With PET-MAD-S 1.6 (machine-learned potential), we obtain for CuAu5 (P2/m) a volume per atom of 17 Å³ per atom. With r2SCAN, we obtain for YPt2Si (Pnma) a volume per atom of 17 Å³ per atom. With PBEsol, we obtain for Ba4Au3 (R-3m) a volume per atom of 34 Å³ per atom. With MS-B86bl, we obtain for InGaAs2 (P4/mmm) a volume per atom of 21 Å³ per atom. With r2SCAN, we obtain for NaLi3C2O6 (P-3m1) a volume per atom of 11 Å³ per atom. With HSE06, we obtain for CsRbCd2Sb2 (P4mm) a volume per atom of 36 Å³ per atom. Calculations on PtHg (P4/mmm) with r2SCAN+rVV10 yield a volume per atom of 17 Å³ per atom. When it is measured, the volume is 16.88 Å³/atom (diffraction). With SevenNet-l3i5 (machine-learned potential), we obtain for Ni4Fe4CoPd5 (Pm) a volume per atom of 13 Å³ per atom. Calculations on TiRhCu (Cmcm) with r2SCAN yield a volume per atom of 14 Å³ per atom. Calculations on MnPd2Ga (I4/mmm) with MACE-MPA-0 (machine-learned potential) yield a volume per atom of 15 Å³ per atom. Calculations on Y5Ru4Ni (P4/mmm) with r2SCAN+rVV10 yield a volume per atom of 19 Å³ per atom. With r2SCAN+D3(BJ), we obtain for Ca3Mg2Ag (P4/mmm) a volume per atom of 28 Å³ per atom. With r2SCAN+D3(BJ)-ATM, we obtain for SnZrBr6 (R-3) a volume per atom of 32 Å³ per atom. With optB88-vdW, we obtain for Zr2VCu3 (R-3m) a volume per atom of 16 Å³ per atom. Calculations on RbRuF6 (R-3m) with HSE06 yield a volume per atom of 17 Å³ per atom. Calculations on InAl4N4As (I-4) with r2SCAN yield a volume per atom of 13 Å³ per atom. With SevenNet-0 (machine-learned potential), we obtain for Mn2FePt4Ni4 (Immm) (remark: doubtful: it relaxed to a cell whose proportions differ from the given one's by over 8%) a volume per atom of 13 Å³ per atom. With r2SCAN+D3(BJ), we obtain for SiBiTe3 (P-31m) a volume per atom of 34 Å³ per atom. Calculations on SnGe6Si (I-4) with PET-OMat-S (machine-learned potential) yield a volume per atom of 25 Å³ per atom. With PBEsol, we obtain for Li2SrPH (Cmcm) a volume per atom of 16 Å³ per atom. Calculations on Ba2ThCu2Se5 (C2/m) with r2SCAN+D3(BJ)-ATM yield a volume per atom of 26 Å³ per atom. With HSE06, we obtain for perovskite NaFeF3 a volume per atom of 12 Å³ per atom. In experiments on NaFeF3 (Cmcm), the volume is 11.95 Å³/atom (300 K, diffraction). With r2SCAN, we obtain for BaSnO3 (R-3) a volume per atom of 16 Å³ per atom. In experiments on BaSnO3 (Pm-3m), the volume is 13.87 Å³/atom (diffraction). Calculations on Cu3Au2Sn (C2) with HISS yield a volume per atom of 16 Å³ per atom. With r2SCAN, we obtain for Cs4TeSeO8 (Cmmm) a volume per atom of 18 Å³ per atom. With MACE-MPA-0 (machine-learned potential), we obtain for W2Nb2V3CrC6 (Pm) a volume per atom of 11 Å³ per atom. Calculations on SrMnGe (P4/nmm) with PBEsol yield a volume per atom of 24 Å³ per atom. As measured, it has a volume of 24.24 Å³/atom (diffraction). Calculations on TiMoWO9 (P4mm) with PBEsol yield a volume per atom of 14 Å³ per atom. Calculations on ZnCd3As4O14 (P1) with PBEsol yield a volume per atom of 13 Å³ per atom. With r2SCAN+SOC, we obtain for Y4ScS4 (I4/m) a volume per atom of 22 Å³ per atom. Calculations on Cs2Rb2OAt2 (I4/mmm) with PBEsol yield a volume per atom of 43 Å³ per atom. Calculations on HfTi2VO8 (Immm) with SevenNet-l3i5 (machine-learned potential) yield a volume per atom of 11 Å³ per atom.